Formula	Space group	Case	Theory	Remark	Result	measured
GaLiSbH	#156	-	DFT-r2SCAN	-	volume 19.6 A^3/atom	-
La2SeO5	Aem2	at 2 GPa	PET-OMAD-S (machine-learned potential)	-	volume 16.4 A^3/atom	-
SrThRbCsS4	#10	-	DFT-r2SCAN	doubtful	directionally averaged hole effective mass (harmonic mean) 0.914 m_0	-
Zn3MgSe2Te2	#156	at 6 GPa	DFT-r2SCAN	-	minimum optical phonon frequency ω_min at the Γ point (imaginary modes negative) 20.55 cm⁻¹	-
CaSiF6	#148	-	DFT-PBEsol	doubtful	directionally averaged hole effective mass (harmonic mean) 8.885 m_0	-
β-AlAgO2	-	+2.4% shear strain between [001] and [010]	DFT-r2SCAN	-	minimum optical phonon frequency ω_min at the Γ point (imaginary modes negative) 49.07 cm⁻¹; relative permittivity ε_r (electronic contribution, averaged over directions) 3.857; n_avg (long-wavelength limit, mean over directions) 1.964	-
cubic Laves phase Cr2Ti	-	-0.5% uniaxial strain along [111]	DFT-r2SCAN	-	D(E) averaged from about 0.2 eV below to about 0.2 eV above E_F 0.481 states/eV per atom; strain energy per atom 0.242 meV atom⁻¹; uniaxial tensile stress (negative in compression) -1.141 GPa	-
GaAgMg6	#139	-	DFT-r2SCAN	-	D(E) averaged from about 0.2 eV below to about 0.2 eV above E_F 0.322 states/eV per atom	-
AlCo2Ga	Fm-3m	-	PET-OMat-S (machine-learned potential)	-	ΔE_f -0.44 eV/atom	-
Ga2Fe2YC	#123	+1.5% biaxial strain in the (001) plane	SOGGA	-	minimum optical phonon frequency ω_min at the Γ point (imaginary modes negative) 133.6 cm⁻¹	-
Bi2Te5	#12	-	DFT (LDA)	-	volume 33.3 A^3/atom	-
MgNa2SiTe4	#82	-	rMGGAC	-	electron effective mass m* 0.58 m_0	-
GaPSSe3	#1	-	vdW-DF-cx	-	ΔE_f -0.34 eV/atom	-
CsK3Pb4O6	R3	-	MACE-MPA-0 (machine-learned potential)	-	volume 24.9 A^3/atom	-
Sc6As2PSe3	#12	+2.4% uniaxial strain along [100]	r²SCAN+D3(BJ)	-	D(E) averaged from about 0.4 eV below to about 0.4 eV above E_F 0.395 states/eV per atom; strain energy per atom 5.384 meV atom⁻¹; uniaxial tensile stress (negative in compression) 3.624 GPa	-
Zn2ScPd3	P4/mmm	-	r²SCAN+SOC	-	volume 15.2 A^3/atom	-
InAuTe4	#12	-1.5% biaxial strain in the (001) plane	DFT-PBEsol	-	D(E) averaged from about 0.2 eV below to about 0.2 eV above E_F 0.500 states/eV per atom; strain energy per atom 5.521 meV atom⁻¹; average in-plane stress (σ_xx + σ_yy)/2 (tensile > 0) -2.171 GPa	-
Ga2La3	#139	-	DFT-r2SCAN	-	mass density 6.507 g cm⁻³; mean NN distance 3.219 Å; lattice parameter a 3.859 Å; cell parameter along the c axis 19.06 Å; mean distance between the gallium site and the 8 closest atoms 3.261 Å	-
HfSe	#194	on the lattice of TiSe	DFT-PBEsol	-	minimum optical phonon frequency ω_min at the Γ point (imaginary modes negative) 157.4 cm⁻¹	-
Hf2N2Se	Immm	-	HSE03	-	calculated energy gap 2.70 eV	-
WTi2VC4	Pmm2	-	DFT-HSE06	-	calculated energy gap 0.00 eV	-
ZnCdMg6Te8	#123	-	BLYP	doubtful	D(E) averaged from about 0.4 eV below to about 0.4 eV above E_F 0.297 states/eV per atom	-
Au2SnCuIn2	C2	-	MACE-MPA-0 (machine-learned potential)	without LO-TO splitting	highest Γ-point phonon frequency 170 cm⁻¹	-
AuNaGeSe2	#13	-	DFT-PBEsol	-	directionally averaged hole effective mass (harmonic mean) 0.378 m_0; polycrystalline shear modulus in the Voigt-Reuss-Hill approximation 11.99 GPa; E_VRH 31.16 GPa; Poisson's ratio (Voigt–Reuss–Hill average) 0.300; polycrystalline P-wave velocity 2.615 km s⁻¹	-
RuZrTe	#216	-	DFT-r2SCAN	-	directionally averaged hole effective mass (harmonic mean) 0.702 m_0	-
SrLiZn	P4/nmm	on the lattice of SrMgZn	DFT-HSE06	-	minimum optical phonon frequency ω_min at the Γ point (imaginary modes negative) 61.02 cm⁻¹	-
GaAgMgSe2S	#1	-	DFT-PBEsol	-	volume 23.8 A^3/atom	-
A15 IrTi3	#223	+3.6% biaxial strain in the (001) plane	DFT (LDA)	-	D(E) averaged from about 0.2 eV below to about 0.2 eV above E_F 1.144 states/eV per atom; strain energy per atom 11.84 meV atom⁻¹; average in-plane stress (σ_xx + σ_yy)/2 (tensile > 0) 4.406 GPa	-
NaCl-type CsI	-	-	DFT-r2SCAN	-	volume 59.1 A^3/atom	CsI (Pm-3m): volume = 47.62 Å³/atom (diffraction)
InAuTi	#216	-	PET-OMAD-S+D3(BJ) (machine-learned potential)	-	minimum optical phonon frequency ω_min at the Γ point (imaginary modes negative) 181.1 cm⁻¹	-
AgRhCa	#74	-	DFT-PBEsol	-	volume 18.9 A^3/atom	-
Zn2HgMgS4	#156	-	WC	-	calculated minimum direct energy gap 0.863 eV	-